Computed values

PBEsol predicts that trigonal CdBeSSe in P3m1, trigonal has a K_0 of 66 GPa.
PBEsol predicts that tetragonal Sc2HfCu intermetallic in P4/mmm, tetragonal (uniaxial strain ∥ [001]: +1%) (remark: without LO-TO splitting) has a highest-frequency Γ mode without LO–TO splitting of 192 cm-1.
PBEsol gives orthorhombic W4Mo intermetallic in Fmmm, orthorhombic (uniaxial strain ∥ [010]: +2.4%) a minimum optical phonon frequency ω_min at the Γ point (imaginary modes negative) of 81.67 cm-1.
r2SCAN predicts that rhombohedral magnesium zinc oxide (MgZn3O4) in R3m, rhombohedral has an enthalpy of formation of -1.9 eV atom⁻¹.
r2SCAN gives hexagonal yttrium copper aluminum germanide (Y3CuAl3Ge2) in P-62m, hexagonal a phonon-limited basal-plane resistivity at 300 K of 35.82 μΩ-cm, a c-axis resistivity due to electron-phonon scattering at 300 K of 45.90 μΩ-cm, an electron-phonon coupling strength λ of 0.416 and an electron mean free path at 300 K of 5.913 nm.
LDA predicts that zincblende CuO (uniaxial strain ∥ [110]: -1.2%) has a density of states N(E) averaged over approximately E_F ± 0.2 eV of 1.112 states/eV per atom, an average v_F of 2.937 10⁵ m/s, a strain energy E_s of 0.255 meV atom⁻¹ and an axial stress under uniaxial loading (tensile positive) of -0.606 GPa.
vdW-DF-C09 gives monoclinic Ba5SrSSe3Te2 in Cm, monoclinic (remark: doubtful: it includes the strain energy of another functional's geometry) a ΔH_mix relative to Ba6SSe3Te2 (C2/m) and Sr6SSe3Te2 (C2/m) of 1.955 meV atom⁻¹.
r2SCAN+D3(BJ)-ATM predicts that monoclinic MgSc2In3 intermetallic in P2/m, monoclinic has a mean atomic volume of 22 Å³ per atom.
CHGNet 0.3.0 (machine-learned potential) gives rhombohedral AlBAs2 in R3m, rhombohedral (uniaxial strain ∥ [1-100]: -2%) (remark: doubtful: it relaxed to a cell whose proportions differ from the given one's by over 8%) a mean atomic volume of 18 Å³ per atom.
HSE06 predicts that Sc2InAlN4 in Pm has a computed minimum direct energy gap of 3.244 eV.
HSE06 gives tetragonal barium iridium zinc nitride (Ba2IrZnN) in P4/mmm, tetragonal (uniaxial strain ∥ [110]: -2%) a density of states N(E) averaged over approximately E_F ± 0.2 eV of 0.420 states/eV per atom, a strain energy E_s of 1.026 meV atom⁻¹ and an axial stress under uniaxial loading (tensile positive) of -0.786 GPa.
LDA gives orthorhombic K4H3Br in Pmmm, orthorhombic an enthalpy of formation of -0.7 eV atom⁻¹.
r2SCAN predicts that cubic potassium tantalum fluoride (KTaF6) in Fm-3m, cubic (lattice fixed to that of TlTaF6) (remark: without LO-TO splitting) has a highest-frequency Γ mode without LO–TO splitting of 680 cm-1.
Experiment gives unstrained Ge3N4 (Fd-3m) a highest zone-centre phonon of 854 cm⁻¹ (polycrystal, Raman). Hartree-Fock predicts that γ-Ge3N4 in Fd-3m, cubic (uniaxial strain ∥ [001]: -2%) (remark: without LO-TO splitting) has a highest-frequency Γ mode without LO–TO splitting of 991 cm-1.
PBEsol predicts that rhombohedral ZnB2GeO6 in R-3, rhombohedral has an electron effective mass m* of 0.61 m_e.
PBEsol predicts that trigonal Ni2In3 intermetallic in P-3m1, trigonal (+2% (11-20) biaxial strain, out-of-plane dimension fixed) has a computed band-gap energy of 0.0 eV.